DFT results

PBE+D3(BJ) run on Sb2S3 [R-3m], under -0.5% of biaxial strain in the (0001) plane finished: computed maximum gap around the Fermi energy = 0.239 eV, computed HOMO-LUMO gap = 0.239 eV; vs measured: unstrained Sb2S3 (orthorhombic): band gap = 1.7 eV (0 K, approximate)
SevenNet-l3i5 (machine-learned potential) run on L12 Pt3Ag finished: θD from elastic constants = 222.9 K
PBE run on TaZrB2(10-10) slab [R-3m], film thickness 5.8 Å finished: average nearest-neighbor distance ⟨dNN⟩ = 2.118 Å, geometric slab thickness excluding atomic radii = 5.114 Å, shortest interatomic distance d_min = 1.768 Å
r2SCAN run on Ge3Si5 [Pm], As substituting for Si (site 1 of 5), substitution level 1/20 finished: energy of substitution = 0.64 eV
PBE run on AlYO3 [P3m1], N substituting for O (next to 1 Al), 4.76% N finished: unit-cell parameter a = 3.330 Å, cell parameter along the c axis = 6.642 Å, average distance from the dopant site to its nearest neighbor = 1.840 Å, relative change in volume per atom = 0.593 %
r2SCAN+SOC run on Mo3TaSe8 [Cm] finished: density of electronic states g(E) within roughly 0.4 eV on either side of the Fermi level = 0.304 states/eV per atom
LDA run on Cd2SSe [R-3m], (11-20) surface, 4.0 Å film finished: computed minimum direct band gap = 0.972 eV
r2SCAN run on Ga4Ru3(001) slab [C2/m], film thickness 9.6 Å finished: work function φ = 4.25 eV
r2SCAN+rVV10 run on ZrCo6Ge6 [P6/mmm] finished: computed band gap = 0.00 eV
r2SCAN run on Al2PAs(11-20) slab [R3m], film thickness 3.9 Å finished: computed band gap = 2.41 eV
PBEsol run on InSc5O9 [Cm] finished: heat of formation = -3.23 eV per atom
SevenNet-l3i5 (machine-learned potential) run on AlCrMo [I4mm] finished: isotropic shear modulus μ (Hill approximation) = 57.97 GPa, Hill-averaged Young's modulus = 156.2 GPa, c11 = 211.8 GPa, c12 = 160.1 GPa, c13 = 131.7 GPa, c33 = 268.3 GPa
Stillinger-Weber (force field) run on ZnCd3S2Se2 [Fmm2] finished: ΔH_mix relative to Cd2SSe (P-4m2) and Zn2SSe (P-4m2) = 9.567 meV per atom
r2SCAN run on GaScZr5Te2 [Amm2] finished: density = 6.981 g cm⁻³, average nearest-neighbor distance ⟨dNN⟩ = 2.851 Å, unit-cell parameter a = 3.943 Å, lattice parameter b = 13.17 Å, cell parameter along the c axis = 7.569 Å, mean interatomic distance between scandium and its 11 nearest neighbouring atoms = 3.122 Å
vdW-DF-cx run on Ge3Si3N8 [P-6], neutral interstitial Li, relative to the pure elements, supercell of 28 atoms (remark: doubtful: it includes the strain energy of another functional's geometry) finished: formation energy E_f = 0.77 eV
LDA run on HfSSe [C2/m], two-dimensional structure, 2 layers thick finished: computed band gap = 0.38 eV
HSE06@PBE run on Pb3SSeTe(110) slab [I4mm], film thickness 9.3 Å finished: computed band gap = 1.11 eV
HSE06 run on Ge8S4TeSe3 [Cm] finished: computed band gap = 1.12 eV
PBEsol run on HfTiO4 (hafnium titanate) [I4_1/a] finished: heat of formation = -3.56 eV per atom; vs measured: HfTiO4 (orthorhombic alpha-PbO2 type, disordered, Pbcn): formation enthalpy = -2034 kJ/mol (powder, 298 K, oxide-melt solution calorimetry with tabulated oxide enthalpies)
r2SCAN run on CdAl2S4 (cadmium aluminum sulfide) [I-4] finished: computed maximum gap around the Fermi energy = 3.710 eV, computed HOMO-LUMO gap = 3.710 eV; vs measured: band gap = 4.2 eV (tetragonal, approximate)
PBE+D3 run on GeSi2N4 [P21/m], (010) surface, 5.9 Å film finished: E_vac − E_CBM = 4.58 eV
PBE run on GaLuO3 [P6_3/mmc] (remark: doubtful: it includes the strain energy of another functional's geometry) finished: heat of formation = -2.62 eV per atom
PBEsol run on SnNaN(11-20) slab [P6_3mc], film thickness 10.0 Å finished: specific surface energy = 0.88 J/m^2
SevenNet-0 (machine-learned potential) run on BiPO4 (bismuth(III) phosphate) [Cmcm], (001)-oriented surface, film thickness 14.4 Å finished: specific surface energy = 0.30 J/m^2